DFT results

[optB88-vdW] PbGeS2 (Pmc21), -1.5% uniaxial strain along [100]: theoretical smallest valence-to-conduction band gap at the same k-point = 1.422 eV
[WC] stishovite (SiO2) (P42/mnm): theoretical smallest valence-to-conduction band gap at the same k-point = 5.333 eV; vs measured: optical gap 8.75 eV (single crystal, 290 K, optical absorption threshold)
[AM05] monoclinic K2Hg3Ge2S8 (C2), +2.25% shear strain between [001] and [010]: theoretical smallest valence-to-conduction band gap at the same k-point = 2.046 eV
[PBEsol] monoclinic Li2TaNbO6 (C2), -1% biaxial strain in the (100) plane: theoretical smallest valence-to-conduction band gap at the same k-point = 3.742 eV